GW (G0W0@PBE) predicts that tetragonal ordered Si₀.₇₅Sn₀.₂₅ (P4̄m2) has a calculated E_g of 0.60 eV.
HSE03 gives orthorhombic In₃NAs₂ (Imm2) a calculated E_g of 0.00 eV.
r2SCANh gives tetragonal ordered Mg₀.₅Cd₀.₅Te (I4̄2d) a calculated E_g of 2.69 eV.
HSE06 hybrid DFT gives monoclinic Cd₄Hg₂SeSTe₄ (C2) a calculated E_g of 0.84 eV.
HSE06 hybrid DFT predicts that a freestanding sheet of Sc₂Se₂Te has a calculated E_g of 1.71 eV.
revTPSS gives WMo6C7 (P-6m2) (at 4 GPa) a calculated E_g of 0.00 eV.
HSE06 hybrid DFT predicts that zincblende Si₀.₅Ge₀.₅ (F4̄3m) has a calculated E_g of 1.18 eV. Experimentally, Si0.5Ge0.5 (alloy, amorphous) has an optical gap of 1.43 eV (film, hydrogenated a-Si,Ge:H, about 50 at.% Ge, magnetron sputtered, Tauc plot).
HSE06@PBE gives trigonal Ca₂SbCl (P3m1) a calculated E_g of 1.88 eV.
GLLB-SC predicts that trigonal ordered W₀.₅Mo₀.₅Se₂ (P3̄m1) (+3% equibiaxial strain in (0001)) has a calculated E_g of 0.88 eV. When W0.5Mo0.5Se2 (monolayer, P63/mmc) is measured, the optical gap is 1.65 eV (monolayer, 12 K, photoluminescence).
DFT (PBE) predicts that Sn7Ge3Si2 (P3m1) has a calculated E_g of 0.00 eV.
rev-vdW-DF2 predicts that orthorhombic ordered Mo₀.₇₅W₀.₂₅S₂ (Imm2) (-1% equibiaxial strain in (010)) has a calculated E_g of 0.90 eV.
optB88-vdW predicts that cubic LiMgIn₂ (F4̄3m) (pressurized to 1.5 GPa) has a calculated E_g of 0.00 eV.
DFT (PBEsol) gives monoclinic Ag₅CuSn₂ (Pm) (-2% axial strain in the [010] direction) a calculated E_g of 0.00 eV.
HSE06 hybrid DFT gives rhombohedral BiAsSeTe₂ (R3m) (at the lattice parameters of BiSbSeTe₂) a calculated E_g of 0.32 eV.
GLLB-SC gives hexagonal Ge2Sb2Te5 (P-3m1) a calculated E_g of 0.66 eV. Experiment gives it an optical gap of 0.5 eV (hexagonal).
GFN1-xTB (tight binding) predicts that W2MoReS8 (P3m1) (at 8 GPa) has a calculated E_g of 0.00 eV.
revPBE+D3(BJ) gives orthorhombic ordered Ge₀.₅Si₀.₅O₂ (Cmmm) (+0.8% axial strain in the [100] direction) a calculated E_g of 3.06 eV.
HSE06 hybrid DFT predicts that tetragonal HfS₂ (hafnium(IV) sulfide) (I4̄2d) has a calculated E_g of 2.80 eV. Experimentally, HfS2 (P-3m1) has a band gap of 2.06 eV (an indirect gap, at 20 K, by optical transmittance and thermoreflectance, on a single crystal).
BLYP predicts that rhombohedral ThPb (R3̄m) has a calculated E_g of 0.00 eV.
PBE0@PBE predicts that SnGeSi6 (Cm) has a calculated E_g of 1.48 eV.
r2SCAN+D3(BJ) gives trigonal InAl₂Sb₂As (P3m1) (pressurized to 6 GPa) a calculated E_g of 1.00 eV.
DFT-LDA gives monoclinic Cs₄As₃Cl₃ (Cm) a calculated E_g of 0.40 eV.
DFT (PBE) predicts that monoclinic MnFeB₈ (P2/m) (uniaxial [001] strain of -3%, laterally clamped) has a calculated E_g of 0.00 eV.
HSE06@PBE gives tetragonal ordered Hf₀.₇₅Zr₀.₂₅O₂ (P4̄2m) a calculated E_g of 6.41 eV.